| crystal | space group | case | functional | remark | result | experimental value |
|---|---|---|---|---|---|---|
| wurtzite AlN | P63mc | -4.5% biaxial strain in the (11-20) plane | MEAM (force field) | - | energy difference ΔE with respect to the unstrained lattice 22.30 meV/atom; avg. in-plane stress (+ = tension) -7.171 GPa | - |
| intermetallic Mg4Ag3Au | #229 | - | DFT-r2SCAN | - | a-axis length 6.584 angstrom; mass density 7.188 g/cm^3; average nearest-neighbor distance 2.851 angstrom; distance from magnesium to the closest atom in its first coordination shell 2.851 angstrom; longest Mg bond length in the first coordination shell 2.851 angstrom | - |
| In2GaSe3 (indium gallium selenide) | - | two-dimensional crystal, uniaxial ε = +1% along the shortest lattice translation | GLLB-SC | - | reciprocal of the direction-averaged inverse hole effective mass 3.408 m₀ | - |
| RbCaInP2 | P-4m2 | -2.4% biaxial strain in the (001) plane | DFT-PBEsol | - | perpendicular strain ε_⊥ along the (001) normal 1.355 % | - |
| IrNi3Si4 | Pm | -2% biaxial strain in the (100) plane | GFN1-xTB (tight binding) | doubtful: it relaxed to a cell whose proportions differ from the given one's by over 8% | energy difference ΔE with respect to the unstrained lattice 4.657 meV/atom; avg. in-plane stress (+ = tension) -2.925 GPa | - |
| Pd6ZnBBi | P-6 | - | DFT-r2SCAN | - | mass density 11.32 g/cm^3; average nearest-neighbor distance 2.436 angstrom; a-axis length 7.095 angstrom; c lattice constant 3.108 angstrom; Zn-site bond length averaged over the 11 nearest neighbours 2.729 angstrom | - |
| Sn5GeSi10 | #3 | (100) biaxial strain, ε_∥ = +2%, ε_⊥ = 0 | DFT-r2SCAN | - | energy difference ΔE with respect to the unstrained lattice 9.675 meV/atom; avg. in-plane stress (+ = tension) 3.111 GPa | - |
| Ba2RuNbO6 (barium ruthenium niobium oxide) | #123 | under an applied pressure of 7.5 GPa | CHGNet 0.3.0 (machine-learned potential) | - | average volume per atom 13.3 A^3/atom | - |
| SiO2 (silica) | #152 | (0001) biaxial strain, ε = +1.2% | DFT-r2SCAN | - | lowest ω_opt(Γ) (< 0 if imaginary) 122.9 cm⁻¹; one-third of the trace of the high-frequency dielectric tensor 2.357; orientationally averaged refractive index in the long-wavelength limit 1.535; optical birefringence (extraordinary minus ordinary) 0.005 | unstrained SiO2 (quartz (amethyst), P3121): size of the birefringence = 0.009 (single crystal); unstrained SiO2 (quartz, P3121): refractive index = 1.547 (single crystal, at 589 nm); unstrained SiO2 (α-quartz, P3121): electronic permittivity = 2.4 |
| CrTaS2Se2 | #156 | (0001) biaxial strain, ε = -0.75% | rev-vdW-DF2 | - | calculated electronic band gap 0.00 eV | - |
| Ni3PtSi4 (nickel platinum silicide) | #6 | uniaxial [001] strain of +2.4%, laterally clamped | DFT-r2SCAN | - | average DOS within approximately ±0.2 eV of the Fermi level 0.304 states/eV per atom; energy difference ΔE with respect to the unstrained lattice 5.776 meV/atom; uniaxial stress σ (positive in tension) 5.842 GPa | - |
| NbRuCN | #156 | - | DFT-PBEsol | - | average volume per atom 10.4 A^3/atom | - |
| NiZnSn2 | P-3m1 | -1% biaxial strain in the (0001) plane | DFT (LDA) | - | density of states at the Fermi energy 0.369 states/eV per atom; mean Fermi speed 9.251 10⁵ m/s; energy difference ΔE with respect to the unstrained lattice 2.636 meV/atom; avg. in-plane stress (+ = tension) -2.291 GPa | - |
| SnZrGe2Si2N8 | #6 | - | DFT-PBE | - | distance from tin to the closest atom in its first coordination shell 1.993 angstrom; longest Sn bond length in the first coordination shell 2.053 angstrom | - |
| Hg2Mg4Se3Te3 | #156 | - | DFT-PBEsol | doubtful | elastic stiffness constant C44 11.30 GPa; Poisson's ratio from the Hill-averaged bulk and shear moduli 0.381; polycrystalline longitudinal sound velocity 3.331 km/s; transverse acoustic velocity v_T in polycrystalline form 1.461 km/s; elastic-constant Debye temperature T_D 157.6 K | - |
| intermetallic Fe4Co3Ni | #123 | - | revPBE | - | net magnetic moment μ 2.14 μ_B/atom | - |
| Na3AgO (sodium silver oxide) | #221 | (001) biaxial strain, ε_∥ = -2.4%, ε_⊥ = 0 | DFT-PBEsol | - | energy difference ΔE with respect to the unstrained lattice 6.232 meV/atom; avg. in-plane stress (+ = tension) -2.091 GPa | - |
| intermetallic NbRuCuAl | #47 | (001) biaxial strain, ε = +2.4% | MACE-MPA-0 (machine-learned potential) | doubtful: it relaxed to a cell whose proportions differ from the given one's by over 8% | average volume per atom 15.0 A^3/atom | - |
| CoVO4 (cobalt vanadium oxide) | #65 | (100) biaxial strain, ε = -1% | DFT-PBE | - | average volume per atom 9.2 A^3/atom | - |
| HfW2TiSi4 (hafnium tungsten titanium silicide) | #6 | (001) biaxial strain, ε_∥ = +1%, ε_⊥ = 0 | DFT-PBEsol | - | average DOS within approximately ±0.2 eV of the Fermi level 0.333 states/eV per atom; energy difference ΔE with respect to the unstrained lattice 3.904 meV/atom; avg. in-plane stress (+ = tension) 4.398 GPa | - |
| rutile TiO2 | P42/mnm | -3% biaxial strain in the (001) plane | GFN1-xTB (tight binding) | - | electron band mass 1.03 m₀ | unstrained TiO2 (anatase, I41/amd): electron mass = 1 m_e (single crystal) |
| CoIr2NiSi4 | Pm | at 4 GPa | DFT-PBE | - | a-axis length 5.282 angstrom; b 3.290 angstrom; c lattice constant 6.053 angstrom; mass density 9.699 g/cm^3; average nearest-neighbor distance 2.339 angstrom; distance from silicon to the closest atom in its first coordination shell 2.302 angstrom | - |
| ferroelectric orthorhombic hafnium oxide | - | - | CHGNet 0.3.0+D3(BJ) (machine-learned potential) | - | average volume per atom 11.1 A^3/atom | HfO2 (P21/c): volume = 11.53 Å³/atom (diffraction) |
| MoAlB3 (molybdenum aluminum boride) | #8 | - | DFT-PBEsol | - | mass density 5.109 g/cm^3; average nearest-neighbor distance 1.974 angstrom; a-axis length 7.843 angstrom; b 3.056 angstrom; c lattice constant 5.185 angstrom; conventional unit cell angle β 125.6 ° | - |